| Formula | Space group | Case | measured | Theory | Remark | Result |
|---|---|---|---|---|---|---|
| K4Pd2TeSe3 | Cm | - | - | MACE-MPA-0 (machine-learned potential) | - | highest zone-centre vibration of the computed cell 210.7 cm⁻¹; energy of mixing from K2PdSe2 and K2PdTe2 in the Cmc21 structure 10.58 meV/atom |
| Cu3Co3S8 | #166 | neutral V_S center (next to 2 Co and 2 Cu), vs. pure elements, 28 atoms/cell | - | HSE06 | doubtful: it includes the strain energy of another functional's geometry | formation energy 0.8 eV |
| CuAsO4 | #15 | neutral Cu_As center, supercell size: 36 atoms | - | r²SCAN+D4 | - | net spin moment of the cell 4 μB; largest spin moment on one atom 0.998 μB |
| Pd6BaGe4 | #187 | In_Ge center (9-fold site), substituted fraction x = 1/12 | - | LDA | - | density of states within about 0.4 eV of the Fermi level 0.420 states/eV per atom |
| IrSbAs | #14 | (001) face, thickness t = 8.8 Å | bulk IrSbAs (phase not stated): band gap 0.4 eV (ceramic, thermal gap, approximate, from data up to 800 K, resistivity vs temperature) | HSEsol | - | calculated band gap 0.0 eV |
| C15 TiCo2 | Fd-3m | - | - | r²SCAN+SOC | - | density of states within about 0.4 eV of the Fermi level 1.326 states/eV per atom |
| Rh3Cu5 | R-3m | - | - | PBEsol | - | density of states within about 0.4 eV of the Fermi level 0.915 states/eV per atom |
| famatinite Cu3SbS4 | - | Co_Sb center, substituted fraction x = 1/4 | - | r2SCAN | doubtful | net spin moment of the cell 1.354 μB |
| AlGa3Y4 | #25 | neutral V_Y center (next to 2 Al and 5 Ga), vs. pure elements, 32 atoms/cell | - | LDA | doubtful: it includes the strain energy of another functional's geometry | formation energy 3.7 eV |
| HfS2 | #166 | sheet, 4-layer-thick film | - | WC | - | electron effective mass 0.42 m_e |
| Ga2Ti3Hf | #26 | neutral Ti_i center, supercell size: 24 atoms | - | r²SCAN-L | - | density of states within about 0.4 eV of the Fermi level 1.048 states/eV per atom |
| Ta2CuO6 | #71 | Al_Cu center (site 2 of 2), substituted fraction x = 1/4 | - | HSE06 | doubtful: it includes the strain energy of another functional's geometry | substitution energy -3.7 eV |
| Y2Pt3ZnGa4 | C222 | Ni substituting for Pt (4-fold site), 1 in 9 | - | HSE06 | - | density of states within about 0.4 eV of the Fermi level 0.376 states/eV per atom |
| In3SeF7 | - | neutral V_F center (site 1 of 3) in a sheet, supercell size: 33 atoms | - | N12 | doubtful | work function 4.2 eV |
| Sb2Se3 | #11 | (010) face, thickness t = 6.0 Å | Sb2Se3 (orthorhombic, Pbnm setting, Pnma): ionisation energy 5.13 eV ((100) face, XPS valence band edge and secondary electron cut-off) | optB88-vdW | - | ionization potential 5.8 eV |
| Ni2Co5 | #12 | (001) face, thickness t = 5.4 Å | - | PBEsol+DMFT | - | largest lasting moment of a d shell in the paramagnet 1.614 μB; largest instantaneous moment of a d shell 1.879 μB; mass enhancement of the quasiparticles 3.951 |
| CuCd2P2O8 | #2 | (001) face, thickness t = 6.5 Å | - | HSE06 | - | calculated band gap 3.9 eV |
| PtRh3 | #221 | - | - | PBEsol+DMFT | - | largest lasting moment of a d shell in the paramagnet 0.159 μB; largest instantaneous moment of a d shell 1.318 μB |
| AgNbZr2 | #123 | (110) face, thickness t = 7.2 Å | - | r²SCAN+D3(BJ) | - | density of states within about 0.2 eV of the Fermi level 1.394 states/eV per atom |
| ZnCd2SSe2 | #156 | neutral H_i center, vs. pure elements, 36 atoms/cell | - | PET-MAD-S 1.6 (machine-learned potential) | - | formation energy 1.4 eV |
| ZrHf2SiC4 | #156 | In_Si center, substituted fraction x = 1/4 | - | PBEsol | doubtful | net spin moment of the cell 0.268 μB; largest spin moment on one atom 0.039 μB |
| Rh3W | #194 | Fe_W center, substituted fraction x = 1/6 | - | HSE06 | doubtful | substitution energy 0.1 eV |
| CrFrN2 | #227 | Mo_Cr center, substituted fraction x = 1/8 | - | rMS-RPBEl | - | density of states within about 0.4 eV of the Fermi level 0.405 states/eV per atom |
| NiRh3 | #139 | - | - | r2SCAN | doubtful | volume 13 Å³/atom |